Computed values

YSc$_{6}$InN$_{8}$ in C2/m, No. 12, neutral antisite In on the Sc sublattice (InSc) (site 1 of 3), simulation box of 32 atoms
functional: r²SCAN
calculated largest energy gap near the Fermi level: 1.155 eV
calculated electronic gap between occupied and empty levels: 1.155 eV

anatase TiO2 in I41/amd, Gd substituting for Ti, 1 in 10
functional: HSE06
calculated largest energy gap near the Fermi level: 2.585 eV
calculated electronic gap between occupied and empty levels: 0.632 eV
total spin moment m$_{s}$ of the cell: 6 Bohr magnetons
largest local spin magnetic moment μ$_{spin}$: 6.895 Bohr magnetons
experimental value: undoped TiO2 (anatase, I41/amd): band gap 3.15 eV

YSc$_{2}$InN$_{4}$ in C2/m, No. 12, Sc-site Lu (LuSc) (site 2 of 3), substituted fraction x = 1/12
functional: HSE06
calculated largest energy gap near the Fermi level: 1.809 eV
calculated electronic gap between occupied and empty levels: 1.809 eV

rutile GeO$_{2}$ in P4$_{2}$/mnm, No. 136, Ge-site Se (SeGe), dopant: Se, 25%
functional: HSE06
calculated largest energy gap near the Fermi level: 2.615 eV
calculated electronic gap between occupied and empty levels: 2.615 eV
experimental value: undoped GeO2 (rutile, P42/mnm): band gap 4.68 eV (10 K, optical absorption)